- Ti-Sn compound Ti₃Sn (Pm-3m, no. 221): PET-MAD-S 1.6 (machine-learned potential) frequency of the lowest Γ-point optical mode (negative values denote imaginary frequencies) 171.0 cm⁻¹
- Nb-Ni compound Nb₃Ni (Pm-3n, no. 223): HSE06 (remark: doubtful: it includes the strain energy of another functional's geometry) ΔEf -0.05 eV atom⁻¹
- tetragonal silicon disulfide, uniaxial [110] strain of +2.25%: r2SCAN V/N 22.5 A^3/atom; vs lab value: unstrained SiS2 (I-42d): volume 21.34 Å³/atom (diffraction)
- Y-Cu compound YCu (Pm-3m, no. 221): LDA density of states within about 0.4 eV of the Fermi energy 0.701 states/eV per atom
- Al1 B1 N4 Sc2 (P3m1, no. 156): HSE06 (remark: without LO-TO splitting) highest-frequency Γ mode without LO–TO splitting 1156 cm⁻¹
- Sc2S3 (Fddd): PBEsol V/N 20.5 A^3/atom
- Ca5 S4 Se1 (C2/m, no. 12): LDA hole eff. mass (directional harmonic avg.) 0.467 m0, Voigt–Reuss–Hill shear modulus 44.30 GPa, polycrystalline Young's modulus (Hill) 108.1 GPa, Voigt-Reuss-Hill Poisson ratio ν_VRH 0.220, longitudinal wave velocity of the polycrystalline aggregate 6.391 km s⁻¹
- Ta-W-Mo compound Ta₃W₂Mo (P3m1, no. 156): r2SCAN 300 K lattice-scattering resistivity in the basal plane 7.914 μΩ·cm, c-axis resistivity due to electron-phonon scattering at 300 K 9.043 μΩ·cm, e-ph coupling constant 0.411, mean free path of electrons at 300 K 9.803 nm